r2SCAN+D4 predicts that SiF4 (I-43m) has a ΔH_f of -3.39 eV per atom.
r2SCAN+U predicts that CsKMn3Al2O9 (Cmcm) has a ΔH_f of -2.40 eV per atom.
r2SCAN gives B2 zirconium cobalt (Pm-3m, No. 221) a ΔH_f of -0.32 eV per atom. Measurements on ZrCo (Pm-3m) find a formation enthalpy of -71.6 kJ/mol (298 K, direct synthesis calorimetry).
r2SCAN+U gives MnFeF6 (P21/c) a ΔH_f of -2.68 eV per atom.
r2SCAN+U gives vanadium(IV) oxide (P6_3/mmc, No. 194) a ΔH_f of -2.30 eV per atom. As measured, VO2 (α) has a formation enthalpy of -714.1 kJ/mol, or -2.467 eV/atom (298 K).
r2SCAN gives rock salt lanthanum monoantimonide (non-spin-polarized) a ΔH_f of -1.53 eV per atom. When LaSb (Fm-3m) is measured, the formation enthalpy is -261.1 kJ/mol (300 K, direct-reaction isoperibol calorimetry).
r2SCAN gives SrAlGeF (P3m1, No. 156) a ΔH_f of -1.78 eV per atom.
PBE gives Mg2VB6 (P6/mmm) a ΔH_f of -0.32 eV per atom.
r2SCAN predicts that NdCu2Ge2 (I4/mmm, No. 139) has a ΔH_f of -0.59 eV per atom.
r2SCAN gives KCaAs (P63/mmc) a ΔH_f of -0.94 eV per atom.
r2SCAN gives Heusler GdPd2Sn a ΔH_f of -0.83 eV per atom.
r2SCAN+rVV10 gives KLi2Ag3S3 (P6_3/mcm, No. 193) a ΔH_f of -0.75 eV per atom.
r2SCAN predicts that FePtF6 (P-1) has a ΔH_f of -1.95 eV per atom.
r2SCAN gives CaMnInO4 (C2) a ΔH_f of -2.35 eV per atom.
r2SCAN+rVV10 predicts that CuFeCl6 (P2/m) has a ΔH_f of -0.87 eV per atom.
r2SCAN predicts that MgV2Se4 (I4_1/amd, No. 141) has a ΔH_f of -1.07 eV per atom.